First-principles data

1. Sc2CoNiZn2 (No. 51), 2/2 superlattice: DFT (r2SCAN) density of states within about 0.4 eV of the Fermi level 0.798 states/eV per atom
2. TiRh4ZnCdAl (No. 123), 3/3 superlattice: DFT (PBEsol) density of states within about 0.4 eV of the Fermi level 0.275 states/eV per atom
3. LaCePt8 (No. 129), 2/2 superlattice: DFT (PBEsol) reflectance at 589 nm 59.48 %, refractive index at 589 nm 3.763, extinction coefficient at 589 nm 3.803, refractive index at 193 nm 1.323, extinction coefficient at 193 nm 2.054
4. SnGeTe2, sheet: HSE06+BSE binding energy of the lowest direct exciton 0.368 eV, energy of the lowest bright exciton 1.077 eV
5. MgCdZn2Se4 (No. 25): PET-OMAD-S (machine-learned potential) bulk modulus 55 GPa
6. Fe4Pt6CoNi (P4/mmm), 2 + 2 superlattice: hybrid DFT (HSE06) calculated band gap 0.0 eV
7. Fe2Pt3Co (No. 123): DFT (r2SCAN) density 15.24 g/cm³, mean distance to the nearest neighbour 2.671 Å, lattice constant a 2.712 Å, lattice constant c 11.20 Å, mean distance from Co to its 12 nearest neighbours 2.677 Å
8. LaVN2 (P4/mmm): RPA@r²SCAN formation energy -1.2 eV/atom
9. PdPtSi (No. 129): N12 calculated band gap 0.0 eV
10. Cs2NiRhS4 (No. 13), 2/2 superlattice: hybrid DFT (HSE06) largest spin moment on one atom 1.245 μB
11. Fe2C (Pnnm): PBEsol+DMFT largest lasting moment of a d shell in the paramagnet 0.906 μB, largest instantaneous moment of a d shell 1.929 μB, mass enhancement of the quasiparticles 2.271
12. LiAuS (No. 63): PET-OMAD-S (machine-learned potential) volume 22 Å³/atom [observed: LiAuS (Fddd): volume 18.69 Å³/atom (153 K, diffraction)]
13. Co2ZnSi (P4/mmm): PBEsol+DMFT largest lasting moment of a d shell in the paramagnet 0.162 μB, largest instantaneous moment of a d shell 1.311 μB, mass enhancement of the quasiparticles 1.417
14. Mn2Al4GaGe (No. 187), 1/1 superlattice: PET-OMat-S (machine-learned potential) volume 15 Å³/atom
15. Mg2Cd2CoCu3 (No. 123), 2/2 superlattice: DFT (PBEsol) (remark: doubtful: differences from other cells or methods may come from unequal k-meshes, smearings or other settings) largest spin moment on one atom 1.088 μB
16. ScHf2As (Cmcm): TPSS calculated band gap 0.0 eV
17. CsGdSeS (No. 10), 1/1 superlattice: PBEsol+SOC magnetic moment 1.7 μB/atom
18. RhLiZnGa (Pm), 1 + 1 superlattice: DFT (r2SCAN) calculated band gap 0.0 eV
19. Pd3Al (No. 221): PET-OMat-S (machine-learned potential) volume 15 Å³/atom
20. K2Al2SeS3 (No. 8): DFT (PBEsol) formation energy -1.2 eV/atom
21. chalcopyrite ZnSnP2 (I-42d): DFT (PBEsol) formation energy -0.2 eV/atom [observed: formation enthalpy -86.6 kJ/mol]
22. PtCo4 (No. 87): PBEsol+DMFT largest lasting moment of a d shell in the paramagnet 0.827 μB, largest instantaneous moment of a d shell 1.645 μB, mass enhancement of the quasiparticles 2.273
23. FeCoRuGe (R-3m), 2 + 2 superlattice: HISS calculated band gap 0.0 eV
24. ZrNbMo2Si2 (No. 31): r²SCAN+D3(BJ)-ATM formation energy -0.7 eV/atom